DFT results

Compound & Symmetry & System & expt. & Theory & Remark & Result \\
\hline
boron nitride & - & two-dimensional crystal & - & HSE06@PBE & - & calculated lowest direct bandgap 6.129 eV \\
wurtzite cadmium monosulfide & - & (0001) biaxial strain, ε$_{∥}$ = -2.4%, ε$_{⊥}$ = 0 & CdS (F-43m): highest zone-centre phonon = 246 cm⁻¹ (film, 4.1 nm, 100 K, in situ resonant Raman) & LDA & without LO-TO splitting & highest optical phonon frequency at Γ 324 cm⁻¹ \\
TiNb$_{2}$TaSi$_{4}$ & Pmm2, no. 25 & uniaxial [100] strain of +2%, laterally clamped & - & PBE & - & N(E) within ~0.2 eV of E$_{F}$ 0.483 states/eV per atom \\
gallium monophosphide & - & - & static permittivity = 11.1 (zincblende, 300 K) & PBEsol & - & static dielectric constant ε$_{0}$ 12.7 \\
Cd$_{4}$SnSe$_{4}$Te & R3m, no. 160 & - & - & PBEsol & - & calculated band-gap energy 0.00 eV \\
Au$_{4}$SnSb & R3, no. 146 & external pressure of 8 GPa & - & PBE & - & average volume per atom 19.7 A^3/atom \\
Au$_{5}$Sb & R32, no. 155 & - & - & PET-OMAD-S (machine-learned potential) & - & lowest Γ-point phonon frequency excluding acoustic modes (imaginary reported as negative) -28.35 cm⁻¹ \\
Ge4SSeTe2 & Pm & - & - & LDA & - & average volume per atom 24.2 A^3/atom \\
ordered Sn$_{0.5}$Si$_{0.5}$O$_{2}$ & P321, no. 150 & - & - & PBEsol & - & effective mass of electrons 0.50 m_0 \\
ErVO4 & I41/amd & - & volume = 13.17 Å³/atom (diffraction) & PBE+U & - & average volume per atom 13.5 A^3/atom \\
Mn$_{2}$CuCdSb$_{2}$ & R3m, no. 160 & - & - & PBEsol & - & average volume per atom 20.6 A^3/atom \\
Zr$_{2}$CN & R$\bar{3}$m, no. 166 & - & - & LDA & - & formation energy -1.60 eV/atom \\
Nb$_{3}$C$_{2}$ & Pnma, no. 62 & - & - & r²SCAN & doubtful: it includes the strain energy of another functional's geometry & formation energy -0.42 eV/atom \\
Cs$_{4}$TiGeCl$_{12}$ & R$\bar{3}$m, no. 166 & - & - & PBE & - & lowest Γ-point phonon frequency excluding acoustic modes (imaginary reported as negative) 23.30 cm⁻¹; average ε$_{∞}$ 2.835; mean long-wavelength refractive index 1.684 \\
W$_{6}$Mo & Fmmm, no. 69 & - & - & PBEsol & - & lattice parameter a 3.150 Å; lattice constant b 4.460 Å; c lattice constant 31.23 Å; calculated density 18.15 g/cm^3; average nearest-neighbor distance 2.727 Å; shortest W–X distance (X in the first shell) 2.723 Å \\
ordered AuAl$_{1.25}$Ga$_{0.75}$ & P$\bar{4}$2m, no. 111 & 42% unlike-species pairs, P$\bar{4}$2m ordering & - & MACE-MPA-0 (machine-learned potential) & - & relative energy vs. P$\bar{4}$3m ordering -6.607 meV per atom \\